compound & symmetry & case & functional & remark & result & experimental value \\
\hline
Ge$_{5}$Si$_{2}$C & P3m1 & - & PBEsol & - & volume 19.4 Å³ per atom & - \\
HfSi$_{2}$O$_{6}$ & C222 & [100]–[001] shear strain: +1.2% & PBE & - & energy relative to the unstrained cell 0.116 meV/atom; shear stress 0.204 GPa & - \\
ordered Zr$_{0.25}$Ti$_{0.75}$O$_{2}$ & Cm & [001]–[010] shear strain: +1.5% & PET-OMAD-S+D3(BJ) (machine-learned potential) & - & energy relative to the unstrained cell 0.383 meV/atom; shear stress 0.721 GPa & - \\
Cu3PSb & Pmm2 & - & SCAN & - & calculated band gap 0.00 eV & - \\
zinc blende MgTe & - & P = 3 GPa & MACE-MPA-0 (machine-learned potential) & - & volume 32.0 Å³ per atom & MgTe (P63mc) at ambient pressure: volume 33.00 Å³/atom (diffraction) \\
NbSSe & P3m1 & +2.4% biaxial strain in the (0001) plane & PBE+D3(BJ) & - & calculated band gap 0.00 eV & - \\
Al$_{2}$NP & P3m1 & - & PET-MAD-S 1.6 (machine-learned potential) & without LO-TO splitting & highest zone-center phonon 668 cm⁻¹ & - \\
Co$_{2}$Ni intermetallic & P4/nmm & - & MACE-MPA-0 (machine-learned potential) & - & shear modulus (Hill average) 102.0 GPa; Young's modulus (Hill average) 263.2 GPa; Poisson's ratio (Hill average) 0.290; longitudinal speed of sound in a polycrystal 6.208 km/s; transverse speed of sound in a polycrystal 3.376 km/s; elastic Debye temperature 505.4 K & - \\
ordered GeSe$_{0.8}$Te$_{0.2}$ & C2/m & P = 0.5 GPa & PBEsol & - & volume 22.1 Å³ per atom & - \\
Li8SrCaB4O12 & P2/m & +3% shear strain between [001] and [010] & HSE06@PBE & - & calculated smallest direct gap 6.256 eV & - \\
BiRuO$_{3}$ (bismuth ruthenium oxide) & R3c & (0001) in-plane biaxial strain of +1% & WC & - & density of states within about 0.2 eV of the Fermi level 0.606 states/eV per atom & - \\
ordered ZnS$_{0.5}$Se$_{0.5}$ & R$\bar{3}$m & - & PBEsol & - & elastic Debye temperature 349.3 K & - \\
Ni$_{2}$AlFe intermetallic & P4/mmm & - & r2SCAN & - & density of states within about 0.2 eV of the Fermi level 0.630 states/eV per atom; mean Fermi velocity 3.648 10⁵ m/s; spin polarisation near the Fermi level -49.33 %; largest spin moment on one atom 3.101 μB & - \\
HfCaO$_{2}$F$_{2}$ & R3m & - & revPBE & - & volume 12.9 Å³ per atom & - \\
ScVCu2 & P4/mmm & - & SevenNet-l3i5 (machine-learned potential) & - & bulk modulus 126 GPa & - \\
TiWCo4 & F-43m & -3% uniaxial strain along [110], other dimensions held & PBE & - & mean distance to the nearest neighbour 2.421 Å; shortest distance from Ti to its first shell of neighbours 2.680 Å; longest distance from Ti to its first shell of neighbours 2.854 Å & - \\
Ag$_{6}$GeMoS$_{8}$ & Pm & - & PET-OMat-S (machine-learned potential) & - & formation energy -0.26 eV per atom & - \\
CoMnP & P-62m & +0.75% uniaxial strain along [1-100] & PBEsol & - & density of states within about 0.2 eV of the Fermi level 0.591 states/eV per atom; spin polarisation near the Fermi level -22.14 %; largest spin moment on one atom 2.643 μB; energy relative to the unstrained cell 0.521 meV/atom; uniaxial stress, positive in tension 2.104 GPa & - \\
zinc blende HgSe & F$\bar{4}$3m & (001) in-plane biaxial strain of +1.2% & PET-OMat-S (machine-learned potential) & without LO-TO splitting & highest zone-center phonon 112 cm⁻¹ & unstrained HgSe (F-43m): highest zone-centre phonon 132 cm⁻¹ (far-infrared reflectivity) \\
Cu$_{2}$CaSnSe$_{4}$ (copper calcium tin selenide) & I$\bar{4}$2m & - & PBEsol & - & electron effective mass 0.08 electron masses & - \\
fcc Pt & - & (111) in-plane biaxial strain of -1.2% & GFN1-xTB (tight binding) & - & energy relative to the unstrained cell -4.909 meV/atom; mean in-plane stress, positive in tension 2.464 GPa & - \\
ZrS$_{2}$ (zirconium sulfide) & Pca2$_{1}$ & +1.5% strain along the [100] axis, no transverse cell relaxation & PBEsol & - & mean distance to the nearest neighbour 2.527 Å; shortest distance from Zr to its first shell of neighbours 2.486 Å; longest distance from Zr to its first shell of neighbours 2.680 Å & - \\
InGa$_{2}$Al$_{3}$P$_{6}$ (indium gallium aluminum phosphide) & Cm & +1.6% [001] uniaxial strain & PBEsol & - & volume 21.2 Å³ per atom & - \\
BaNbPt$_{4}$ intermetallic & F$\bar{4}$3m & - & PET-OMat-S (machine-learned potential) & - & volume 19.6 Å³ per atom & - \\